compound  space group  system  functional  result  observed
ceria (CeO2)  Fm-3m  +1.5% biaxial strain in the (001) plane  WC  energy difference ΔE with respect to the unstrained lattice 6.924 meV atom⁻¹; ⟨σ∥⟩ (tension positive) 5.732 GPa; hole effective mass mh* harmonically averaged over directions 1.459 m0  -
rock-salt SrS  Fm-3m  -  DFT (LDA)  calculated band gap 2.21 eV  band gap = 4.3 eV (rock salt, indirect)
ferroelectric NbLiO3  #161  -  PET-OMAD-S (machine-learned potential)  second-order elastic constant C44 60.85 GPa; isotropic Poisson ratio (VRH) 0.243; longitudinal acoustic velocity (polycrystalline average) 6.566 km/s; isotropic aggregate VS 3.826 km/s; Debye temperature from elastic wave velocities 576.7 K  C44 = 59.5 GPa (single crystal, constant electric field), Poisson's ratio = 0.25, longitudinal speed of sound = 6.6 km/s (single crystal), transverse speed of sound = 3.57 km/s, Debye temperature = 503 K (diffraction, niobium-rich crystal, X-ray Debye-Waller factor)
AuTa  P4/mmm  -  PET-OMAD-S (machine-learned potential)  volume per atom 16.9 Å³ per atom  -
AlTa2Ti  #123  -  DFT-PBE  DOS near EF (about ±0.2 eV) 1.138 states/eV per atom; Fermi velocity averaged over the Fermi surface 2.785 10⁵ m/s  -
L12 Pd3La  -  -  AM05  volume per atom 17.8 Å³ per atom  volume = 18.85 Å³/atom (diffraction)
PtCu3  Pm-3m  -  DFT-PBEsol  unit cell dimension a 3.669 Å; mass per unit volume 12.96 g/cc; average distance from each atom to its closest neighbor 2.595 Å; minimum first-shell distance around Pt 2.595 Å; maximum first-shell Pt–neighbour separation r_max 2.595 Å  a = 3.682 Å (ordered Cu3Au type)
Mg2SeS  P4/mmm  -  PET-OMAD-S (machine-learned potential)  GH 46.92 GPa; Hill Young's modulus EH 114.8 GPa; highest Gamma-point phonon wavenumber of the calculated cell 262.5 cm-1; formation energy referenced to the Fm-3m phases of MgS and MgSe 21.34 meV atom⁻¹; isotropic Poisson ratio (VRH) 0.223; longitudinal acoustic velocity (polycrystalline average) 6.116 km/s  -